First-principles data

compound & space group & system & method & computed band-gap energy [eV] & observed \\
\hline
SiGe$_2$N$_4$(010) slab & P2$_1$/m, #11 & d$_{slab}$ = 4.5 Å & HSE06@PBE & 1.73 & - \\
Sb4SeTe5 & Cm & sheet, 2 layers & PBE0@PBE & 1.01 & - \\
HfGe$_2$Si$_3$N$_8$ & Cm, #8 & - & HSE06 & 2.76 & - \\
ordered Sb$_2$S$_{1.5}$Te$_{1.5}$ & C2/m, #12 & - & HSE06+D3(BJ) & 0.65 & - \\
ordered AlAs$_{0.5}$Sb$_{0.5}$(11$\bar{2}$0) slab & P3m1, #156 & d$_{slab}$ = 12.5 Å & r2SCAN & 1.31 & - \\
Pt$_3$NiSi$_4$(010) slab & P2$_1$/m, #11 & d$_{slab}$ = 8.8 Å & r²SCAN+rVV10 & 0.00 & - \\
Sb$_2$SeTe$_2$ & Pm, #6 & isolated sheet, 1 monolayer & HSE06@PBE & 1.05 & bulk Sb2SeTe2 (R-3m): band gap = 0.34 eV (296 K, optical transmission) \\
Zr$_2$PtSe$_2$S$_4$ & - & isolated sheet & GFN1-xTB (tight binding) & 0.77 & - \\